Calculated properties

- rock salt CdS: WC VRH shear modulus G 38.36 GPa, VRH Young's modulus 100.7 GPa, elastic stiffness c11 166.0 GPa, elastic stiffness c12 51.50 GPa, elastic stiffness c44 29.18 GPa, Poisson's ratio (Voigt–Reuss–Hill average) 0.313 [expt.: CdS (P63mc): shear modulus 15 GPa, Young's modulus 41 GPa (polycrystal, 298 K), Poisson's ratio 0.38]
- NiFeMn [P3m1], +3.6% shear strain between [0001] and [1-100]: PET-OMAD-S (machine-learned potential) elastic strain energy 4.920 meV per atom, shear stress σ_s 4.353 GPa
- Ti6HfN7 [I4/mmm], -2% biaxial strain in the (001) plane: DFT (r2SCAN) near-Fermi-level density of states (DOS, window half-width ≈ 0.4 eV) 0.393 states/eV per atom, elastic strain energy 18.16 meV per atom, ⟨σ_∥⟩ (tension positive) -15.46 GPa
- NbW3Ge2Si6 [C2/m]: SevenNet-l3i5 (machine-learned potential) bulk modulus B 205 GPa
- TaMoS4 [P-6m2]: DFT-LDA (remark: doubtful: it includes the strain energy of another functional's geometry) enthalpy of formation -1.20 eV/atom
- GaInSe3 [R3c]: revPBE volume 25.7 Å^3/atom
- Mo7Ti [C2/m], -1% uniaxial strain along [001]: DFT-LDA (remark: doubtful) elastic strain energy 1.312 meV per atom
- Mo2Fe2O7 [Fdd2]: PBE+U volume 14.0 Å^3/atom
- In3P2As [I-4m2]: PBE+D3(BJ) VRH shear modulus G 29.75 GPa, VRH Young's modulus 77.04 GPa, elastic stiffness c11 109.5 GPa, elastic stiffness c12 28.41 GPa, elastic stiffness c13 49.79 GPa
- Ru2PbSrO6 [P4/mmm]: DFT-LDA (remark: doubtful) volume 11.8 Å^3/atom
- CsCu2Br3 [Cmcm]: DFT (PBEsol) directionally averaged hole effective mass (harmonic mean) 1.603 m₀
- VCdBaO4 [I4mm]: CHGNet 0.3.0 (machine-learned potential) (remark: without LO-TO splitting) maximum zone-center phonon frequency (no LO-TO splitting) 679 cm-1
- antifluorite Li2Te [Fm-3m]: DFT (r2SCAN) volume 22.9 Å^3/atom [expt.: volume 22.93 Å³/atom (diffraction)]
- AlSc2N3 [Immm], +3% biaxial strain in the (001) plane, other dimensions held: DFT (PBEsol) lowest optical phonon frequency at Γ (imaginary shown as negative) -144.8 cm-1
- ordered CdSe0.5Te0.5 [P-4m2]: DFT (PBE) volume 33.0 Å^3/atom
- NbPb2ScO6 [Pmm2], -0.8% uniaxial strain along [010]: MACE-MPA-0 (machine-learned potential) elastic strain energy 0.418 meV per atom, axial stress under uniaxial loading (tensile positive) -1.146 GPa
- ordered Mg0.25Cd0.5Zn0.25Te [P3m1]: DFT (PBEsol) lowest optical phonon frequency at Γ (imaginary shown as negative) 23.37 cm-1
- Al4InScN6 [Cm], +3% biaxial strain in the (001) plane: DFT (PBE) unit-cell parameter a 5.831 Å, lattice parameter b 10.14 Å, unit-cell parameter c 5.022 Å, calculated density 3.933 g/cm^3, average distance from each atom to its closest neighbor 1.965 Å, shortest N–neighbor distance in the first coordination shell 1.912 Å
- SrMnO3 [Pm-3m]: PET-OMat-S (machine-learned potential) VRH shear modulus G 88.36 GPa, VRH Young's modulus 213.6 GPa, Poisson's ratio (Voigt–Reuss–Hill average) 0.209, v_L (polycrystal) 6.652 km s⁻¹, isotropic aggregate V_S 4.035 km s⁻¹, elastic-constant Debye temperature T_D 585.4 K
- ordered WS1.75Se0.25 [Pm]: DFT (PBE) directionally averaged hole effective mass (harmonic mean) 0.676 m₀
- SbB3O6 [C2]: LAK enthalpy of formation -2.35 eV/atom
- HfNb2WN4 [Pmm2], +0.5% biaxial strain in the (001) plane: PET-MAD-S 1.6 (machine-learned potential) elastic strain energy 0.906 meV per atom, ⟨σ_∥⟩ (tension positive) 2.689 GPa
- InGa2N3 [P-3m1]: hybrid DFT (HSE06) theoretical electronic band gap 1.45 eV
- Ge4NH4Cl, isolated sheet: HSE06@PBE theoretical E_g^dir 2.095 eV